Computed values

compound; symmetry; case; functional; remark; maximum zone-center phonon frequency (no LO-TO splitting) [cm^-1]; measured
Ni4 Rh1 W1; F4̄3m; -; SevenNet-0 (machine-learned potential); without LO-TO splitting; 435; -
Nb1 Sc2 Si2; P4/mbm; -; DFT-HSE06; without LO-TO splitting; 385; -
Fr1 Se2 Y1; R3̄m; -; HISS; without LO-TO splitting; 209; -
Br6 Cd1 Li2 Sn1; R3; (101̄0) biaxial strain, ε = +0.75%; DFT-PBEsol; without LO-TO splitting; 238; -
Cd2ZnTe3; P3m1; +1% biaxial strain in the (0001) plane; DFT-HSE06; without LO-TO splitting; 177; -
S2 Se4 Sn2 Zr1; P3m1; uniaxial strain ∥ [0001]: +2.4%, transverse dimensions constant; rVV10; without LO-TO splitting; 295; -
Cu1 Pt1 Y2; Amm2; -; PET-OMAD-S (machine-learned potential); without LO-TO splitting; 181; -
Na2 S1 Sn1 Te2; P3m1; constrained to the Ag₂SnSTe₂ lattice; DFT-r2SCAN; without LO-TO splitting; 246; -
3R-WS2; R3m; -2.4% uniaxial strain along [1-100]; GFN1-xTB (tight binding); "doubtful: it relaxed to a cell whose proportions differ from the given one's by over 8%; without LO-TO splitting"; 451; WS2 (P63/mmc): highest zone-centre phonon = 438 cm⁻¹ (at 300 K, by infrared reflectance, on a pressed pellet)
HfSnO4; Cmmm; at 2.5 GPa; PET-MAD-S 1.6+D3(BJ) (machine-learned potential); without LO-TO splitting; 800; -
CdHg2STe2; P3m1; -; DFT-PBEsol; without LO-TO splitting; 238; -
TaAu2Cu; P4/mmm; -; PET-OMat-S (machine-learned potential); without LO-TO splitting; 174; -